SevenNet-0 (machine-learned potential) predicts that ordered Al0.75Ga0.25H3 [R-3m] has an incompressibility of 26 GPa. LAK gives FeTaO2S2 [P2/m] (in the FeTaO2Se2 lattice) a DOS near EF (about ±0.4 eV) of 0.230 states/eV per atom and a largest local magnetic moment (spin contribution) of 3.639 μ_B. MS2 predicts that α-Ga2O3 [R-3c] (remark: doubtful: it includes the strain energy of another functional's geometry) has a ΔE relative to C2/m of -46.04 meV per atom. WC gives Hg3ZnSe2TeS [Pm] (+2% biaxial strain in the (001) plane) an energy difference ΔE with respect to the unstrained lattice of 5.490 meV per atom and a mean biaxial stress (tension positive) of 1.558 GPa. PBE+D3 predicts that In2SbBr [P-6m2] (remark: doubtful: it includes the strain energy of another functional's geometry) has a formation enthalpy of -0.20 eV per atom. PBE0@PBE gives Cs2PbSnBr6 [P4/m] a calculated energy gap of 2.30 eV. PBE predicts that ordered In0.5Al0.5As0.5Sb0.5 [Pmm2] (+2.4% (001) biaxial strain, out-of-plane dimension fixed) has an energy difference ΔE with respect to the unstrained lattice of 10.26 meV per atom and a mean biaxial stress (tension positive) of 2.389 GPa. PBE predicts that a nanosheet of copper(I) bromide (CuBr) (remark: doubtful) has a cell parameter a of 3.887 Å. r2SCAN predicts that hexagonal lanthanum chloride [P6_3/m] has a volume of 26.8 Å^3/atom. PBEsol predicts that BaZnAsF [P4/nmm] (uniaxial strain ∥ [100]: -2.4%) has a volume of 20.4 Å^3/atom. PBE+D3(BJ) predicts that W3VS7Se [P3m1] ((0001) biaxial strain, ε = -2.4%) has a net spin moment of 0.04 μB per atom. PBEsol gives bcc tantalum a DOS near EF (about ±0.2 eV) of 1.356 states/eV per atom and a ⟨vF⟩ of 5.896 10⁵ m/s. PBE gives W2CoC2 [P4/mbm] a largest local magnetic moment (spin contribution) of 0.000 μ_B. r²SCAN+rVV10 predicts that Mo3SnSe8 [P-6m2] (on the lattice of Mo3SnS8) has a DOS near EF (about ±0.4 eV) of 0.186 states/eV per atom. As measured, TiRu (Pm-3m) has a volume of 14.47 Å³/atom (diffraction). r2SCAN gives B2 TiRu a volume of 14.5 Å^3/atom. rev-vdW-DF2 gives CoAuAs4 [C2/m] a DOS near EF (about ±0.2 eV) of 0.519 states/eV per atom. r2SCAN gives lautite (CuAsS) [Pnma] ((010) biaxial strain, ε = -0.5%) a maximum distance from S to its first-shell neighbors of 2.285 Å and a strain perpendicular to the (010) plane of 0.419 %. HSE06 predicts that Ge2ZrTiO6 [P4/mmm] (at 8 GPa) has a calculated energy gap of 2.41 eV. PBEsol gives YSc5N6 [P-3m1] a DOS near EF (about ±0.4 eV) of 0.044 states/eV per atom. MACE-MPA-0 (machine-learned potential) gives PbTiO2S [P4/mmm] an incompressibility of 110 GPa. Experimentally, PdSi (B31, Pnma) has a band gap of 0 eV (a metal, no gap). LDA predicts that palladium monosilicide (PdSi) [Pmmn] has a calculated energy gap of 0.00 eV. r2SCAN predicts that CoAuSn8 [C222] has a DOS near EF (about ±0.2 eV) of 0.340 states/eV per atom. In the lab, unstrained MgSiO3 (enstatite, Pbca) shows a band gap of 8.8 eV (300 K, normal-incidence specular reflectance). PBEsol0 gives high-temperature clinoenstatite (MgSiO3) [C2/c] (-2% uniaxial strain along [001]) a calculated minimum direct band gap of 7.122 eV. GFN1-xTB (tight binding) gives ordered In0.4Al0.6P [Imm2] ((100) biaxial strain, ε = +2%) a volume of 23.9 Å^3/atom. r2SCAN gives ordered Hf0.75Ti0.25B [Cmmm] (P = 12 GPa) a calculated energy gap of 0.00 eV. PBE+D3(BJ) gives Ni2STe [R3m] a cell parameter a of 3.576 Å, a unit-cell parameter c of 17.96 Å, a ρ_calc of 6.939 g cm⁻³, a ⟨dNN⟩ of 2.319 Å, a distance from nickel to the closest atom in its first coordination shell of 2.171 Å and a maximum distance from Ni to its first-shell neighbors of 2.470 Å. PBEsol gives CoNi3Si8 [C2/m] (-0.5% uniaxial strain along [010]) a DOS near EF (about ±0.4 eV) of 0.200 states/eV per atom, an energy difference ΔE with respect to the unstrained lattice of 0.222 meV per atom and a uniaxial stress (tension positive) of -1.028 GPa. LDA predicts that CdSiTe2 [P-6m2] (remark: without LO-TO splitting) has a highest optical phonon frequency at Γ of 279 1/cm. PBEsol+SOC predicts that Cd3S2Se [P-3m1] ((10-10) biaxial strain, ε = +0.5%) (remark: doubtful: it includes the strain energy of another functional's geometry) has an energy difference ΔE with respect to the unstrained lattice of 0.619 meV per atom. optB88-vdW predicts that CuAu-I ordered In0.5Ga0.5As [P-4m2] has a volume of 26.9 Å^3/atom. HSE06+D3(BJ) gives a sheet of BiSbN2F2 an ionization potential (IP) of 7.12 eV. PW91 gives TaNbC2 [R-3m] (+2.25% uniaxial strain along [0001]) a DOS near EF (about ±0.2 eV) of 0.341 states/eV per atom and a ⟨vF⟩ of 7.471 10⁵ m/s.